Simulation summary

DFT (r2SCAN) predicts that Ni incorporated on the Co sublattice (13-fold site) in Ti5Co3 (space group P4/mmm) (1 in 12) has a lattice constant a of 2.990 Å, a lattice constant c of 12.70 Å, a mean distance from the doped site to its 13 nearest neighbours of 2.750 Å and a change in volume per atom of 0.026 %.

DFT (PBEsol) predicts that BiCrF6 (space group R-3) has a lattice constant a of 5.408 Å and a lattice constant c of 14.45 Å.

DFT (PBEsol) gives Mg substituting for Ba in cubic BaZrO3 (space group Pm-3m) (1 in 8) a lattice constant a of 4.164 Å and a change in volume per atom of -1.236 %.

DFT (r2SCAN) gives ZnMn3O7 (space group R-3) (remark: not the ground state) a lattice constant a of 7.520 Å and a lattice constant c of 14.29 Å. Measurements on ZnMn3O7 (R-3) find a = 7.55, c = 14.22 Å (X-ray diffraction).